First-principles data

We ran r2SCAN+rVV10 on LiZnGaAs2 (P-4m2) and found that its volume is 19 A^3/atom.

We ran DFT-r2SCAN on NiVO3 (Cmcm) and found that its weighted surface energy of the Wulff shape is 0.81 J m-2, its area fraction of the dominant facet family in the Wulff shape is 39 %, its flatness of the equilibrium crystal habit is 1.09, its elongation of the equilibrium crystal shape is 1.24, its equilibrium crystal shape (ECS) sphericity Ψ is 0.92 and its nanoparticle formation energy (size 5 nm) is -1.913 eV per atom.

When Nd2MgSiO6 (R-3) is calculated with DFT-r2SCAN, the density is 6.75 g cm⁻³ and the energy above the convex hull of competing phases is 42 meV per atom.

When a Sc4Cu3Ag(211) slab (Im-3m) is calculated with DFT-r2SCAN, the work function Φ is 3.4 eV.

When LaNiZn (Pnma) is calculated with DFT-r2SCAN, the bulk modulus K is 72 GPa.

When MnAs2O4 (P2_1/c) is calculated with r2SCAN+U+rVV10, the modulus of rigidity is 13 GPa and the elastic modulus is 34 GPa.

We ran r2SCAN+rVV10 on tetrafluorodiborane (P2_1/c) and found that its density is 2.17 g cm⁻³, its energy above the convex hull of competing phases is 139 meV per atom and its atomization energy per atom is 5.19 eV per atom. When it is measured, the density is 1.92 g/cm³ (monoclinic, calculated from crystal structure).

When AgNiO2 (P21/m) is calculated with DFT-r2SCAN, the weighted surface energy of the Wulff shape is 0.59 J m-2, the area fraction of the dominant facet family in the Wulff shape is 57 % and the elongation of the equilibrium crystal shape is 1.06.

When a TiGeTe(001) slab (P4/nmm) (slab: large) is calculated with DFT-r2SCAN, the E_ads(F) from r2SCAN is 0.00 eV.

We ran r2SCAN+rVV10 on SrY3Si4 (Cmcm) and found that its calculated electronic band gap is 0.0 eV.

We ran DFT-r2SCAN on Sr19O18(O2)2 (P4/mmm) and found that its density is 4.71 g cm⁻³ and its atomization energy per atom is 5.09 eV per atom.

We ran r2SCAN+rVV10 on Mg15OsBr6Cl26 (R-3m) and found that its calculated electronic band gap is 2.6 eV.

We ran DFT-r2SCAN on NaTi3O2N2 (R-3m) and found that its volume is 10 A^3/atom.

When TiAu2 (I4/mmm) (treated as non-magnetic) is calculated with DFT-r2SCAN, the E_form is -0.5 eV per atom.

When Ba2ZnO2Te (P4/mmm) is calculated with DFT-HSE06, the E_form is -2.0 eV per atom.

When Er2GeI2 (R-3m) is calculated with the study of doping limits (r2SCAN+rVV10, against HSE06's band edges), the n-type doping limit below the CBM is -1.82 eV and the E_pin(p-type) − E_VBM is -0.21 eV.

We ran DFT-r2SCAN on BaSrTeO5 (Pnma) and found that its density is 6.15 g cm⁻³, its energy above the convex hull of competing phases is 27 meV per atom and its atomization energy per atom is 4.85 eV per atom.

We ran DFT-r2SCAN on Ta2V2Sn2C3 (C2/m) and found that its E_form is -0.4 eV per atom.

When Tl3CrSe3 (P2_1/m) is calculated with r2SCAN+rVV10, the largest atomic magnetic moment is 2.95 μ_B, the saturation magnetisation μ_0M_s is 0.00 T and the FM stabilisation energy against the most favourable competing order is -3 meV per magnetic atom.

When a hexagonal-diamond germanium(0001) slab is calculated with DFT-r2SCAN, the work function Φ is 4.8 eV. In the lab, Ge (Fd-3m) shows a work function of 4.76 eV.

When Cs16Ag8In7BrCl48 (I4/mmm) is calculated with a learned potential, harmonic, on a structure that the potential relaxed and DFT didn't, the wavenumber of the lowest-lying q = 0 optical phonon computed with an ML potential (negative for an unstable mode) is 27 cm^-1, the ω_max(Γ) (MLIP, no LO-TO splitting) is 339 cm^-1, the lowest cell-doubling zone-boundary phonon frequency (MLIP, imaginary modes shown as negative) is 23 cm^-1, the largest imaginary phonon frequency from a machine-learning potential (given as negative, 0 if none) is 0 cm^-1, the highest phonon frequency from a machine-learned interatomic potential is 339 cm^-1 and the ⟨ωph⟩ (ML potential) is 117 cm^-1.

We ran DFT-HSE06 on magnesium tetraboride (Pnma) and found that its calculated minimum direct energy gap is 1.09 eV.

When Na6Cu7O14 (C2/m) is calculated with DFT-r2SCAN, the density is 4.20 g cm⁻³, the energy above the convex hull of competing phases is 33 meV per atom, the atomization energy per atom is 3.78 eV per atom and the density of states at the Fermi energy is 0.37 per eV per atom.

We ran r2SCAN+U on Sr2CrGeO6 (Fm-3m) and found that its volume is 11 A^3/atom.

When K3Co12Ge2As34 (C2/m) is calculated with DFT-r2SCAN, the calculated electronic band gap is 0.0 eV.

We ran DFT-r2SCAN on ZnScZr2N2 (P6_3/mmc) and found that its volume is 15 A^3/atom.

When Ti2NbMo2ReRu (Pnma) is calculated with DFT-r2SCAN, the E_form is -0.4 eV per atom.

When Na3CdSbO5 (P-1) is calculated with DFT-r2SCAN, the magnetization M is 0.0 μB per atom.

We ran DFT-r2SCAN on La3Co4Si2B2Br (P4/mmm) and found that its magnetization M is 0.0 μB per atom.

We ran DFT-r2SCAN on perovskite strontium cobaltate and found that its volume is 11 A^3/atom. In the lab, it shows a volume of 11.23 Å³/atom (diffraction).

We ran DFT-r2SCAN on a V_O^0 center in Pb2Gd2O7 (Fd-3m) and found that its vacancy-induced change in total magnetic moment is 0.00 μ_B.

We ran rev-vdW-DF2 on α-diantimony tritelluride and found that its volume is 33 A^3/atom. In the lab, Sb2Te3 (R-3m) shows a volume of 31.97 Å³/atom (302 K, diffraction).